## monoclinic F<sub>4</sub>MnRb [#3]
DFT-PBE results
volume: 17.6 Å³/atom
measured: F4MnRb (P21/c): volume = 15.33 Å³/atom (293 K, diffraction)

## orthorhombic F<sub>6</sub>Li<sub>2</sub>RbY [#26]
DFT-r2SCAN results
volume: 13.4 Å³/atom

## LiAsO3 [R3c], no spin
DFT-PBE results
volume: 8.9 Å³/atom
measured: LiAsO3 (R-3): volume = 9.48 Å³/atom (diffraction)

## HfCoGe [Pnma]
DFT-PBE results
volume: 15.3 Å³/atom

## monoclinic BrClHf [#11]
r²SCAN+rVV10 results
volume: 23.4 Å³/atom

## tetragonal Ca<sub>2</sub>Fe<sub>2</sub>O<sub>5</sub> [#123]
r²SCAN+U results
volume: 12.1 Å³/atom
measured: Ca2Fe2O5 (Pnma): volume = 12.46 Å³/atom (diffraction)

## TaVW2 [Fm-3m]
DFT-r2SCAN results
volume: 15.7 Å³/atom

## orthorhombic Ag<sub>2</sub>CaGeS<sub>4</sub> [#23]
DFT-r2SCAN results
volume: 21.9 Å³/atom

## orthorhombic ClMnS<sub>2</sub>Sb [#62]
r²SCAN+rVV10 results
volume: 22.9 Å³/atom

## tetragonal Mn<sub>7</sub>Rh<sub>3</sub> [#109]
DFT-r2SCAN results
volume: 14.0 Å³/atom

## cubic Rh<sub>4</sub>Si<sub>4</sub>Y<sub>3</sub> [#217]
DFT-r2SCAN results
volume: 18.3 Å³/atom

## CdSe2O5 [C2/c]
DFT-PBE results
volume: 16.5 Å³/atom
measured: volume = 14.89 Å³/atom (298 K, diffraction)